DFT results

## InSbTe3 [R3m], sheet, 1 layer
PBE+D3(BJ) results
remark: doubtful
IP: 4.80 eV

## delta-CsPbI3 [Pnma], (010) surface, 4.8 Å film
PBEsol results
IP: 6.01 eV
observed: CsPbI3 (orthorhombic perovskite, Pnma): ionisation energy 6.25 eV (film, UPS with fitted band onset)